{"compound": "BeHPO4·H2O", "space_group": "Cc", "method": "DFT (r2SCAN)", "ρ_calc [g/cm³]": 2.26, "formation energy ΔE_cp relative to the most competing phases [meV/atom]": 10, "E_coh [eV atom⁻¹]": 4.76}
{"compound": "inverse spinel Li2CoCl4", "method": "r2SCAN+rVV10", "maximum magnetic moment on an individual atom [μB]": 2.60, "volume magnetization μ_0M [T]": 0.00, "ferromagnetic stabilization energy relative to the lowest competing magnetic order [meV per magnetic atom]": -3, "lab value": "Li2CoCl4 (Cmmm): saturation moment per atom = 0.34 μB (powder, in a saturating field, 2.5 K, SQUID magnetisation at 70 kOe); Li2CoCl4 (low temperature orthorhombic, Cmmm): ordered moment = 2.19 μB (for Co, 3.5 K, neutron powder diffraction)"}
{"compound": "K2CuPdF6", "space_group": "I4/mmm", "method": "a test of r2SCAN's magnetic order (no splitting calculated)", "mean altermagnetic spin-splitting energy calculated with the HSE06 hybrid functional [eV]": 0.000}
{"compound": "TlCuTiTe3", "space_group": "P21/m", "method": "r2SCAN+rVV10", "mean atomic volume [Å3/atom]": 27}
{"compound": "ZrIBr", "space_group": "P21/m", "method": "HSEsol", "magnetic moment per atom [μ_B/atom]": 0.0}
{"compound": "LiInSi2N4", "space_group": "Pc", "method": "hybrid DFT (HSE06)", "calculated energy band gap [eV]": 4.0}
{"compound": "V2SCl2", "space_group": "R3m", "method": "hybrid DFT (HSE06)", "calculated energy band gap [eV]": 3.7}
{"compound": "Ni7Al2O10", "space_group": "P-3m1", "method": "r2SCAN+U", "formation energy from the elements [eV atom⁻¹]": -1.7}